Compound & Space group & System & Theory & Remark & Result & experiment \\
\hline
SrPbZrTiO6 & Pmm2 & - & MACE-MPA-0 (machine-learned potential) & - & ΔE$_{f}$ -2.93 eV/atom & - \\
Bi$_{2}$YO$_{4}$Br & P4/mmm, #123 & - & PBE & - & ΔE$_{f}$ -2.02 eV/atom & - \\
PtSnS$_{4}$ & - & nanosheet, +1% in-plane biaxial strain & PBE & - & average nearest-neighbor distance 2.444 Å; separation of the outermost nuclei along the surface normal 2.778 Å; shortest S nearest-neighbour distance 2.410 Å; longest S–neighbour distance in the first coordination sphere 2.599 Å & - \\
VGaO$_{4}$ & Pmc2$_{1}$, #26 & under biaxial strain of -3% in the (001) plane, other dimensions fixed & PBE & - & average nearest-neighbor distance 1.859 Å; shortest O nearest-neighbour distance 1.808 Å; longest O–neighbour distance in the first coordination sphere 1.966 Å & - \\
Ga$_{8}$PdLu$_{2}$ & P4/mmm, #123 & - & PBE & - & volume per atom 18.6 Å³/atom & - \\
Zr3Fe3C & Fd-3m & - & PBE & - & a 11.91 Å & a = 11.9 Å (eta (filled Ti2Ni type)) \\
TlCl & F-43m, #216 & - & PBE & without LO-TO splitting & ω$_{max}$(Γ) 97 cm-1 & TlCl (Pm-3m): zone-centre TO phonon 63.71 cm⁻¹ \\
GeBi$_{2}$Se$_{2}$Te$_{2}$ & R-3m, #166 & - & LDA & - & density of states within about 0.2 eV of the Fermi energy 0.139 states/eV per atom & - \\
ZrRb$_{2}$F$_{6}$ & P-3m1, #164 & - & PBE & - & calculated energy gap 6.86 eV & - \\
Mn$_{2}$SrNaF$_{7}$ & Imma, #74 & - & PBE+U & - & a 7.648 Å; unit-cell parameter b 7.882 Å; lattice constant c 10.90 Å & - \\
BiSbTe$_{3}$ & - & nanosheet & PBEsol & without LO-TO splitting & ω$_{max}$(Γ) 171 cm-1 & - \\
Al3As2Sb & P3m1 & - & SevenNet-l3i5 (machine-learned potential) & - & B$_{0}$ 58 GPa & - \\
L11 PtCo & R-3m, #166 & without spin polarization & PBE & - & volume per atom 13.2 Å³/atom & PtCo (P4/mmm): volume 13.34 Å³/atom (diffraction) \\
Ni$_{3}$Pd$_{2}$CoFe$_{2}$ & C2/m, #12 & - & PBEsol & - & density of states within about 0.2 eV of the Fermi energy 0.740 states/eV per atom; spin polarization near E$_{F}$ -62.51 %; highest spin moment of any atom 2.942 Bohr magnetons & - \\
InGa3AlP5 & R3m & - & LDA & - & effective mass of electrons 0.13 m₀ & - \\
Sn$_{2}$PbC$_{3}$ & P3m1, #156 & - & PBE+D3 & - & calculated smallest direct gap 0.759 eV & - \\